Computed values

## MgHg4O5 (space group I4/m)
SevenNet-l3i5 (machine-learned potential) results
mean atomic volume: 14.5 Å^3/atom

## K4Na2PAs (space group P-6m2)
DFT (LDA) results
mean atomic volume: 28.6 Å^3/atom

## WMoIrCo (space group Pmmm), +1.2% biaxial strain in the (001) plane
HISS results
mean atomic volume: 13.8 Å^3/atom

## MgCdCu2 (space group Fm-3m)
HISS+SOC results
mean atomic volume: 15.8 Å^3/atom

## CaY2AlO (space group P4/mmm)
AM05 results
mean atomic volume: 20.9 Å^3/atom

## MnFe2Ni (space group I4/mmm), biaxial ε∥ = +2%, (001) plane
DFT-r2SCAN results
remark: doubtful: it relaxed to a cell whose proportions differ from the given one's by over 8%
mean atomic volume: 12.3 Å^3/atom

## NbAl (space group Cmcm)
r2SCAN-L results
mean atomic volume: 16.8 Å^3/atom

## Rb2AgAlCl6 (space group Fm-3m)
DFT-PBEsol results
mean atomic volume: 24.9 Å^3/atom

## W4AuSnC2 (space group P-6m2)
rVV10 results
mean atomic volume: 15.0 Å^3/atom

## MgZrCuAg (space group F-43m)
EAM (force field) results
mean atomic volume: 18.2 Å^3/atom

## Mg2GeO4 (magnesium orthogermanate) (space group Imma)
PET-OMAD-S (machine-learned potential) results
mean atomic volume: 10.4 Å^3/atom
experimental value: Mg2GeO4 (Fd-3m): volume = 10.01 Å³/atom (diffraction)

## NbV3Ni8 (space group Immm), -0.5% biaxial strain in the (001) plane
DFT-HSE06 results
mean atomic volume: 11.5 Å^3/atom

## MgCd3Zn3Te7 (space group R3m)
PET-OMat-S (machine-learned potential) results
mean atomic volume: 33.1 Å^3/atom

## Co4N (space group Pm-3m), +1.5% biaxial strain in the (111) plane
AM05 results
mean atomic volume: 10.0 Å^3/atom

## MgCd (space group P4/mmm)
DFT-r2SCAN results
mean atomic volume: 21.0 Å^3/atom
experimental value: MgCd (Pmma): volume = 21.31 Å³/atom (diffraction)

## WTiSi3C5 (space group P3m1), -1.6% uniaxial strain along [11-20]
DFT-PBEsol results
mean atomic volume: 11.2 Å^3/atom

## TaRh2 (space group Cmcm)
MS-B86bl results
mean atomic volume: 14.9 Å^3/atom

## Mg2ZnIn2Se6 (space group P1)
DFT-r2SCAN results
mean atomic volume: 27.4 Å^3/atom

## Hf3ZrO (space group Pm-3m)
vdW-DF-C09 results
mean atomic volume: 17.9 Å^3/atom

## Sc6Si2GeSe3 (space group C2/m)
HSEsol results
mean atomic volume: 20.1 Å^3/atom

## ScRhPt2 (space group P4/mmm)
optB88-vdW results
mean atomic volume: 15.8 Å^3/atom

## Al4NPAs2 (space group P-42m)
TM results
mean atomic volume: 18.2 Å^3/atom

## SnGe2Si5 (space group P-42m)
LAK results
mean atomic volume: 23.1 Å^3/atom

## K2CdThS4 (space group P2/m)
DFT-PBEsol results
mean atomic volume: 25.7 Å^3/atom

## anti-NiAs-type rhodium monoboride
DFT-PBEsol results
mean atomic volume: 10.0 Å^3/atom

## SiO2 (silica) (space group Ibam), under an applied pressure of 6 GPa
SCAN+rVV10 results
mean atomic volume: 10.7 Å^3/atom
experimental value: SiO2 (P3121) at ambient pressure: volume = 12.56 Å³/atom (diffraction)

## CaMg3Te4 (space group Pm-3m)
DFT-PBEsol results
mean atomic volume: 27.3 Å^3/atom

## Pb3SnSe4 (space group R-3m), -3% biaxial strain in the (0001) plane
DFT-PBEsol results
mean atomic volume: 27.1 Å^3/atom

## InGa2AlSb4 (space group R3m)
PET-MAD-S 1.6 (machine-learned potential) results
mean atomic volume: 30.6 Å^3/atom

## ZrNbGe (space group P4/nmm)
DFT-PBEsol results
mean atomic volume: 18.2 Å^3/atom

## CsNaAg2Se2 (space group P-3m1)
WC results
mean atomic volume: 25.9 Å^3/atom

## Mg2LaPd2 (space group I4/mmm)
r2SCAN+SOC results
mean atomic volume: 21.5 Å^3/atom